DFT results

compound  symmetry  observed  theory  cell volume per atom [Å3/atom]
CsInNpBr$_6$  P312, trigonal  -  r2SCAN+U  46
Hf$_2$Pt$_9$Sn  P4/mmm, tetragonal  -  r²SCAN  16
B2TeO5  C2/c  -  r2SCAN+rVV10  13
C16H22Br6F2N2Sn  P-1  volume = 12.91 Å³/atom (296 K, diffraction)  r2SCAN+rVV10  12
CaCrNpO$_6$  C2/c, monoclinic  -  r²SCAN  13
Nb$_2$Co$_3$Ir$_3$  Amm2, orthorhombic  -  r²SCAN  14
Li6BiP  R-3m  -  r²SCAN  16
Mg3Rh2Ga2  R-3m  -  r²SCAN  16
chkalovite (Na$_2$BeSi$_2$O$_6$)  -  volume = 11.67 Å³/atom (diffraction)  r²SCAN  12
inverse Heusler Fe$_2$MnGa  -  -  r²SCAN  13
InMnNa₂S₄  P2/m, no. 10  -  r²SCAN  20
Ta5P4  I4/m  -  r²SCAN  17